Simulation summary

When the second transition structure along the aqueous reaction pathway for F⁻-mediated Hf–O scission in HfO$_{2}$ modeled as a Hf(OH)$_{3}$-OHf(OH)$_{3}$ cluster (3 further explicit waters, etchant at 1 mol/L, a path on which the metal first binds the new group; at this point: Hf-O breaks) is calculated with B3LYP-D4/C-PCM, the Hf-O distance (bond to the leaving group) is 3.133 Å and the magnitude of the imaginary frequency is 97 cm-1. We ran PBEsol on rescaled r2SCAN geometries on the W_Cu-H_i pair in copper (Cu) (Fm$\bar{3}$m, no. 225) (supercell size: 108 sites) (remark: not checked against measurements) and found that its binding energy (of the most stable configuration found, positive if they attract) is 0.120 eV. When an isolated pair of neutral Mo and Cd atoms (lowest electronic state found, classical scattering by the repulsive part of the potential, by centre-of-mass energy) is calculated with scalar-relativistic LDA (remark: not checked against measurements), the momentum-transfer cross section (at 100 eV) is 5.04 Å², the momentum-transfer cross section (at 300 eV) is 3.18 Å², the momentum-transfer cross section (at 1000 eV) is 1.82 Å² and the momentum-transfer cross section (at 3000 eV) is 0.992 Å². When an additional H2O unit in noncrystalline InGaZnO$_{4}$ (present as the molecule or as two hydroxyl species) (at a site beside a void where it rests at charge 0 as two hydroxyls, with O bonded to Zn at 2.01 Å, Zn at 2.06 Å, In at 2.20 Å, and O bonded to Ga at 2.02 Å, In at 2.12 Å) is calculated with HSE06 (relaxed in HSE06) (remark: a learned potential made the glass; not checked against measurements, and a related check on crystals missed; one site in one model), the energy as two hydroxyls less that as the whole molecule is -0.19 eV. When polar o-phase (Pca21) HfO$_{2}$(001) with IrAl(110) top and bottom contacts shorted together (8 cation layers, mismatch taken up by straining the CsCl-type IrAl, abrupt interfaces, no domain walls, P = 0 taken at cubic fluorite) is calculated with TASK on r2SCAN+rVV10 geometries (remark: not checked against measurements; sensitive to the k-mesh), the out-of-plane electric field in the film (negative if it opposes the polarization) is 0.0 MV/cm. We ran RPBE-D3//r2SCAN+rVV10 on atomic O adsorbed on α-cristobalite SiO2(101) with 4.9 Si-CH3 per nm² (coverage 0.61 per nm², reacted: CH3O (with CH3 from the surface, on Si)) (remark: not checked against measurements; other products may be lower) and found that its reactive adsorption energy from the gas (negative if exothermic) is -5.17 eV. We ran r2SCAN+rVV10 on bis(ethylcyclopentadienyl)ruthenium adsorbed on a full inhibitor layer of (dimethylamino)trimethylsilane (bound by SiMe3(NMe2) + H* → SiC3H9* + C2H7N; 3.9 per nm²) on amorphous Ta$_{2}$O$_{5}$ with 4.7 OH/nm² (supercell area of 1.27 nm²) (remark: crowded by its periodic images; one patch of a glass that a learned potential made; the slab has a lower form) and found that its shortest distance from the molecule's H to an inhibitor's H is 2.22 Å, its height of the precursor's Ru above the undisturbed layer's top heavy atom is 1.8 Å and its net Bader charge of the adsorbed molecule is 0.00 e. When palladium monosilicide (PdSi) (Pnma, no. 62) (0.2 atomic percent excess palladium) is calculated with r2SCAN + transition-state theory with r2SCAN vibrations (remark: this method missed its lab check on diffusion in compounds; a lower path may exist), the Arrhenius activation energy at 300 °C of the net-transport (not tracer) diffusivity of whole formula units (along c) is 1.28 eV, the log10 of the net-transport (not tracer) diffusivity of whole formula units in cm²/s at 100 °C (along c) is -23.1, the log10 of the net-transport (not tracer) diffusivity of whole formula units in cm²/s at 300 °C (along c) is -17.1, the log10 of the net-transport (not tracer) diffusivity of whole formula units in cm²/s at 400 °C (along c) is -15.4, the prefactor of the net-transport (not tracer) diffusivity of whole formula units (along c) is 2e-06 cm²/s and the activation volume of the net-transport (not tracer) diffusivity of whole formula units (along c) is -0.59 atomic volumes. We ran r2SCAN ΔSCF on r2SCAN+rVV10 geometries on a Si atom (in ClH2Si; bonded to 2 H and Cl, and to Al of the surface) of reacted SiH2Cl2 (split into ClH2Si (on Al) and Cl (on Al)) on clean Al(111) (surface concentration Γ = 0.91 nm⁻²) (remark: not checked against measurements; other products may be lower) and found that its core-level Si 2p3/2 binding-energy shift (relative to Si bonded to 2 H and 2 Cl in gaseous SiH2Cl2, after adding the adsorbate-free surface's work function) is -4.46 eV, its initial-state part of the Si 2p3/2 shift (relative to Si bonded to 2 H and 2 Cl in gaseous SiH2Cl2, after adding the adsorbate-free surface's work function) is -1.47 eV and its final-state (screening) part of the Si 2p3/2 shift (relative to Si bonded to 2 H and 2 Cl in gaseous SiH2Cl2, after adding the adsorbate-free surface's work function) is -2.99 eV. We ran r2SCAN on a Zn atom (bonded to 4 O; to 5 O without the defect; 2.39 Å from the defect) at an O vacancy (charge +2; the missing O was bonded to 2 In and 2 Zn; nearest metals Zn at 2.0 Å, Zn at 2.4 Å, In at 2.4 Å, In at 2.7 Å and Zn at 3.0 Å) in amorphous indium gallium zinc oxide with an atomic ratio of In:Ga:Zn = 5:1:6 (remark: not checked against measurements; a learned potential made the glass; without the cell's charged background, about 0.2 eV higher per unit of positive charge; with the core hole its sign may differ) and found that its initial-state Zn 1s binding-energy shift (relative to its element's mean in the defect-free film) is 0.30 eV and its initial-state Zn 1s binding-energy shift (relative to the same atom without the defect) is 0.59 eV. When a perovskite SrHfO$_{3}$ supercell of 8 formula units with 2 Hf replaced by Sc and 1 O removed (most favorable arrangement found, cell and ions relaxed, space group Pm, pseudo-cubic axes with a ≤ b ≤ c, monodomain fixed-strain response at 0 K) is calculated with PBEsol (remark: not checked against measurements), the permittivity between fields of ±1 MV/cm (along a) is 29.1, the polarization induced by 1 MV/cm (along a) is 2.49 μC/cm² and the energy density stored at 1 MV/cm (along a) is 1.24 J/cm³. We ran r2SCAN+rVV10 on (10$\bar{1}$0)-oriented β-Si$_{3}$N$_{4}$ whose initially bare surface has lost 2 N and gained 3 O at each of 4.5 sites per nm² (cell area 1.32 nm²) (remark: a rebuilt layer, which a real surface needn't reach; the slab may be too thin) and found that its mean Bader charge before the modification (surface Si bonded to 1 O of the added atoms) is 3.18 e, its mean Bader charge after the modification (surface Si bonded to 1 O of the added atoms) is 3.25 e, its mean length of the intact back bonds to N before the modification (surface Si bonded to 1 O of the added atoms) is 1.712 Å and its mean length of the intact back bonds to N after the modification (surface Si bonded to 1 O of the added atoms) is 1.736 Å. When a surface Si atom (bonded to 4 Ni and Si, and to Cl of the adsorbate; level with the adsorbate-free surface's top heavy atom) beside intact adsorbed BCl3 on clean (010) face of orthorhombic NiSi (Pnma, shortest axis b) (surface concentration Γ = 0.89 nm⁻²) is calculated with PBEsol ΔSCF on r2SCAN+rVV10 geometries (remark: its lab check passed, but had no case like this; the thin slab distorts; the surface is metastable, as it has a lower form; at best metastable, as a reacted form is lower), the core-level Si 2p3/2 binding energy (from the Fermi level, calibrated to one measured line) is 100.05 eV and the core-level Si 2p3/2 binding-energy shift (relative to the substrate's own line) is 0.28 eV. We ran r2SCAN ΔSCF on a Si atom (bonded to 3 O at 1.65 to 1.73 Å and 1 Ru at 2.34 Å; 2.1 Å into the amorphous SiO2 from the electrode's outer plane) in a stack of amorphous SiO$_{2}$ sandwiched between Ru(0001) electrodes with 1.1 additional O atoms/nm² (remark: atoms' shifts narrowly missed their lab check; one small model of the interface; the oxide's binding energies are probably too high) and found that its core-level Si 2p binding energy (from the Fermi level, calibrated to one measured line) is 101.87 eV. We ran rev-vdW-DF2 on MoOCl$_{3}$(ads) on Cl-precovered Mo(110) with an Cl areal density of 5.3 × 10^14 cm⁻² (A = 1.12 nm²) (remark: this method missed its lab check on clean surfaces; the layer rearranges into a higher form than its reference, and a lower one may exist; it may split as it lands; an adsorbed state may be short-lived) and found that its change in adsorption energy from the clean surface (positive if weaker) is 1.52 eV. When MAX-phase V$_{2}$GaC is calculated with r2SCAN, the lattice constant a is 2.9166 Å and the lattice constant c is 12.7855 Å. When it is measured, a = 2.937, c = 12.875 Å (295 K, powder XRD). We ran r2SCAN-D4//PBE0-D3(BJ) on the gas-phase reaction Hf(SiH3)(OMe)3 → Hf(SiH3)(OMe)2 + OMe (remark: not checked against measurements) and found that its bond dissociation enthalpy at 298 K is 497.8 kJ/mol. When tetrakis(ethylmethylamido)hafnium adsorbed on amorphous Al$_{2}$O$_{3}$ with 7.2 OH/nm² (2.22 nm² periodic slab, gas held at 10 Pa) is calculated with transition-state theory on HSE06-D3(BJ)//r2SCAN+rVV10 (remark: not checked against measurements; includes a surface proton's move; one patch of a glass that a learned potential made; the slab has a lower form), the log10 of the equilibrium fractional coverage by the intact molecule, ignoring reactions (250 °C) is -3.9. When an O atom (bonded to 1 In and 3 Ga; to 1 In and 2 Ga without the defect; 2.92 Å from the defect) at an O vacancy holding one H (charge +1; as H on metal; the missing O was bonded to 2 In and 2 Ga; nearest metals Ga at 1.8 Å, Ga at 2.2 Å, In at 2.3 Å, In at 2.7 Å and Ga at 3.5 Å) in amorphous In-Ga oxide (In:Ga = 1:2) is calculated with r2SCAN (remark: such values missed their lab check; a learned potential made the glass; includes a lasting rearrangement of the glass; the sign means little, as η is near 1), the quadrupole coupling C_Q of ¹⁷O is -3.21 MHz and the field-gradient asymmetry η is 1. When the reaction Si2H6(g) + H* → SiH3* + SiH4(g) (exchange with a surface group; the molecule's Si atom gives one of its own H atoms to the leaving group, and takes the surface's) at a surface Si atom on H-covered Si0.75Ge0.25(001)-2×1, strained to the lattice of Si (−1.0%) (2.36 nm² cell) is calculated with ωB97M-V//r2SCAN+rVV10 with a CCSD(T) cluster correction (remark: not checked against measurements; one random arrangement of the alloy), the adsorption energy before reaction (negative if bound) is -0.48 eV, the reaction energy (from the separated reactants to the separated products) is -0.34 eV, the reaction energy (from the separated reactants to the adsorbed products, before desorption) is -0.55 eV and the desorption energy of the gaseous product is 0.21 eV. When the reaction of [Fe(H$_{2}$O)$_{6}$]³⁺ with CH$_{3}$O$_{3}$S⁻ in water to give [Fe(CH$_{3}$O$_{3}$S)(H$_{2}$O)$_{5}$]²⁺ and H$_{2}$O (ligand, in any protonation state: methanesulfonate) is calculated with PBE0-D3(BJ)/SMD//B3LYP-D4 with no outer waters (remark: the same calculation in ωB97M-V/SMD missed its lab check; the method's mean absolute error on like measurements is 8.8 log units), the log10 of the binding constant at 25 °C is 7.1. When Ti-segregated Cu(001)/TiN(001) coincidence interface (Γ = 1/0.83 atoms/nm², 13:9 interface supercell, twisted by 33.7°, TiN lattice strained 1.5% and 1.5%) is calculated with RPBE (remark: not checked against measurements; an idealized interface, with no sites tried inside the TiN), the segregation energy from a substitutional site in bulk Cu (negative if bound) (most stable site) is -1.17 eV. When an isolated pair of neutral S and Sb atoms (lowest electronic state found, classical scattering by the repulsive part of the potential, Sb striking S at rest, by laboratory energy) is calculated with scalar-relativistic r2SCAN (remark: not checked against measurements), the nuclear stopping cross section (at 480 eV) is 683 eV Å², the nuclear stopping cross section (at 1439 eV) is 1210 eV Å², the nuclear stopping cross section (at 4798 eV) is 2100 eV Å² and the nuclear stopping cross section (at 14394 eV) is 3030 eV Å². When Co(iPr-dad) adsorbed on Al/Co-terminated CoAl(110) (iPr-dad: 1,4-diisopropyl-1,4-diazabutadiene) is calculated with rev-vdW-DF2, the net Bader charge on the adsorbate is -0.99 e, the work function change on adsorption (one adsorbate per 1.6 nm²) is -0.92 eV and the highest harmonic wavenumber of the adsorbate is 3069 cm-1. When an O atom (bonded to 3 In; 3.35 Å from the defect) at interstitial H (charge -1; as H on metal; nearest metals In at 2.0 Å, In at 2.0 Å, In at 2.8 Å, In at 2.9 Å and In at 3.0 Å) in amorphous indium gallium zinc oxide with an atomic ratio of In:Ga:Zn = 3:1:1 is calculated with LAK on r2SCAN geometries (remark: such values missed their lab check; a learned potential made the glass; usually not the lowest form at this charge; includes a lasting rearrangement of the glass), the quadrupole coupling C_Q of ¹⁷O is 4.85 MHz. When the aqueous oxidation of the Si-Si bond of SiH2(OH)-SiH2OH (a cluster model of silicon) by H2O2 (3 further explicit waters, etchant at 1 mol/L, multistep oxidation) is calculated with PBE0-D3(BJ)/SMD//B3LYP-D4 (remark: this method missed its lab check), the Gibbs energy barrier at 25 °C (largest rise from the reactants or any minimum reached first) is 75.5 kJ/mol and the log10 of the Eyring rate per bond in s⁻¹ (25 °C, 1 mol/L of etchant) is -0.4. When the N$_\text{i}$ defect in 2H-tungsten diselenide (P6$_{3}$/mmc, no. 194) is calculated with G0W0 from r2SCAN + r2SCAN+rVV10 relaxation energies (remark: a lower state may be missing; not converged with the cell's size; not checked against measurements), the transition level above valence band (0/-1) is 0.76 eV. We ran HSE06 ΔSCF on an O atom (bonded to 1 Si at 1.69 Å and 2 Hf at 2.12 Å; 2.8 Å from the defect's centre; 0.1 Å into the monoclinic HfO2 from the interface) at interstitial H (charge -1; 2.3 Å into the amorphous SiO2 from the interface) in a stack of monoclinic HfO$_{2}$(001) film on an amorphous SiO$_{2}$ substrate (remark: atoms' shifts narrowly missed their lab check; one small model of the interface; includes a wider rearrangement of the stack; atoms move off their sites) and found that its core-level O 1s binding-energy shift (relative to the same atom without the defect) is 1.38 eV. We ran ωB97M-V//ωB97X-D3(BJ) on the gas-phase dissociative electron attachment e⁻ + AsMe2(iPr) → AsMe2 + iPr⁻ (remark: not checked against measurements) and found that its thermochemical threshold energy at 0 K is 2.81 eV. When polar orthorhombic (Pca21) HfO2 with Mo on 12.5% of the cation sites and compensating vacancies on 6.25% of the cation sites (stress-free, one quasi-random Hf26Mo4O64 cell, lowest unconstrained path found for polarization reversal in 32 formula units) is calculated with r2SCAN (remark: not checked against measurements; the path passes a structure below both polar states; the saddle is unconfirmed), the switching barrier is 8.8 meV per formula unit. We ran PBE0-D3(BJ)//ωB97X-D3(BJ) on the gas-phase dissociative ionization e⁻ + InMe2(NiPr2) → InMe(NiPr2) + CH3⁺ + 2 e⁻ (remark: not checked against measurements) and found that its thermochemical threshold energy at 0 K is 12.61 eV. We ran detailed balance with unit sticking on r2SCAN+rVV10//rev-vdW-DF2 on AlHCl$_{2}$ adsorbed on the W (110) facet (remark: the same calculation in rev-vdW-DF2 missed its lab check on binding energies) and found that its log10 of the desorption rate constant in s⁻¹ (200 °C) is -18.3, its log10 of the desorption rate constant in s⁻¹ (300 °C) is -12.2 and its log10 of the desorption rate constant in s⁻¹ (400 °C) is -8.0.